SG4 predicts that Pt₃W [I4/mmm, #139] (at 5 GPa) has a volume of 14.7 Å³/atom.
r2SCAN-L predicts that GeI₂Sr₄Te [P2/m, #10] (+3% uniaxial strain along [100]) has a volume of 39.0 Å³/atom.
PET-OMat-S (machine-learned potential) gives P₂Ta [Immm, #71] a volume of 16.1 Å³/atom.
r2SCAN+D4+SOC gives In₂S [Cmcm, #63] (-4.5% biaxial strain in the (001) plane) a volume of 22.4 Å³/atom.
DFT-PBEsol predicts that Ag₂MgS₄Sn [I-42m, #121] has a volume of 23.2 Å³/atom.
MS2 predicts that La₂P₂PdPt [P-6m2, #187] has a volume of 20.8 Å³/atom.
SevenNet-0 (machine-learned potential) gives AcNa₂ScSe₄ [P2/m, #10] a volume of 27.5 Å³/atom.
r2SCAN+D3(BJ) predicts that skippenite (Bi2Se2Te) [R-3m] (at 1.5 GPa) has a volume of 29.6 Å³/atom. Experimentally, Bi2Se2Te (R-3m) at ambient pressure has a volume of 29.43 Å³/atom (diffraction).
rVV10 predicts that F [R-3m, #166] (remark: doubtful: two programs disagree under rVV10) has a volume of 13.3 Å³/atom.
DFT-r2SCAN gives ordered NaGaTe₀.₅Se₁.₅ [C2, #5] a volume of 28.1 Å³/atom.
rev-vdW-DF2 predicts that Ga₂GeZr [I4/mmm, #139] has a volume of 17.5 Å³/atom.
PET-OMAD-S (machine-learned potential) predicts that ordered Na₀.₅Li₀.₅BeAs [P-3m1, #164] has a volume of 16.7 Å³/atom.